Calculated properties

Crystal; Space group; System; Method; Remark; Result; expt.
LiH2N; P4_2/ncm, no. 138; -; optB88-vdW; -; E_form -0.64 eV per atom; LiH2N (I-4): formation enthalpy -179.5 kJ/mol (single crystal, 298 K)
GaTlTeSe; Ama2, no. 40; -; GGA-PBE; doubtful: it includes the strain energy of another functional's geometry; energy relative to the ordered Ima2 structure -1.705 meV per atom; -
zinc-blende InSb; F-43m; +1.6% uniaxial strain along [111], other dimensions held; LDA; -; calculated band gap 0.00 eV; unstrained InSb (F-43m): band gap 0.16 eV
W2N; I4_1/amd, no. 141; -; GGA-PBE; -; volume 12.1 Å^3/atom; -